Computed values

zinc-blende ZnS (F-43m, #216), (110) surface, 17.0 Å film; PBE0@PBE; computed band gap: 4.26 eV [experiment: bulk ZnS (zincblende, F-43m): band gap 3.54 eV (300 K, direct)]
rhombohedral WSSe (R3m, #160); HSE06@PBE; computed band gap: 1.24 eV [experiment: WSSe (R3m): optical gap 1.77 eV (film, 1 layer, 295 K, micro-photoluminescence peak)]
tetragonal WMoGeSi3 (P4mm, #99); GGA-PBEsol; computed band gap: 0.00 eV
tetragonal vanadium chromium oxide VCr2O6 (P42/mnm, #136), (001) surface, 4.3 Å film; GGA-PBEsol; computed band gap: 0.00 eV
monoclinic lanthanum barium tantalum oxide LaBa2TaO6 (C2/m, #12), (010) surface, 9.1 Å film; GGA-PBEsol; computed band gap: 2.17 eV
orthorhombic cesium rubidium potassium bromide Cs2Rb3KBr6 (Cmmm, #65); PBE0@PBE; computed band gap: 5.86 eV
monoclinic intermetallic Zr3TiGaAl3 (Pm, #6); GGA-PBE; computed band gap: 0.00 eV
trigonal intermetallic Fe3Co3NiPd2 (P31m, #157); GGA-PBEsol; computed band gap: 0.00 eV
gold oxide AuO2, (001) film, about 7 Å thick, with Cu for the outermost Au; revPBE; computed band gap: 0.00 eV
dhcp Ag, (0001) surface, 11.7 Å film; PBE+D4; computed band gap: 0.00 eV [experiment: bulk Ag (phase not stated): band gap 0 eV (a metal, no gap)]
monoclinic Nb4CN (P21/m, #11), (010) surface, 7.8 Å film; GGA-PBEsol; computed band gap: 0.00 eV
β-GaS (P63/mmc), sheet, 3 layers; PBE+D3; computed band gap: 1.85 eV [experiment: GaS (hexagonal layered, P63/mmc): optical gap 3.02 eV (few layers, film, 2 layers, UV-visible absorption spectroscopy)]